Calculated properties

## rhombohedral zinc selenide ZnSe in R3m
r²SCAN+D4 results
V/N: 22.5 Å3/atom
experimental value: ZnSe (F-43m): volume = 22.76 Å³/atom (diffraction)

## orthorhombic Nb4CN in Cmmm
DFT (r2SCAN) results
V/N: 14.0 Å3/atom

## tetragonal barium lutetium oxide Ba2Lu2O5 in P4/mmm, pressurized to 8 GPa
r²SCAN-L results
V/N: 16.1 Å3/atom

## rhombohedral FeLaO3, (0001) plane strained biaxially by -2.4%
DFT (r2SCAN) results
V/N: 11.8 Å3/atom
experimental value: unstrained FeLaO3 (Pnma): volume = 12.10 Å³/atom (50 K, diffraction)

## rhombohedral scandium indium sulfide ScInS2 in R-3m
WC results
V/N: 21.7 Å3/atom

## rhombohedral magnesium indium hafnium oxide MgIn2HfO6 in R3, -4.5% axial strain in the [11-20] direction
hybrid DFT (HSE06) results
V/N: 11.9 Å3/atom

## orthorhombic intermetallic Ti3Mn in Immm
BEEF-vdW results
V/N: 15.3 Å3/atom

## Sr5CaAg4In2 in C2/m
DFT-PBEsol results
V/N: 28.7 Å3/atom